- Sc₃Pd₂Au (space group P4/mmm): MACE-MPA-0 (machine-learned potential) average volume per atom 18.7 A^3/atom
- BaSrRhGe (space group R3m): HISS average volume per atom 35.0 A^3/atom
- Ca3NBi (space group P63/mmc): r²SCAN+D4+SOC average volume per atom 24.6 A^3/atom [measured: Ca3NBi (Pm-3m): volume 23.36 Å³/atom (diffraction)]
- rutile GeO₂: AM05 average volume per atom 9.5 A^3/atom [measured: volume 9.26 Å³/atom (diffraction)]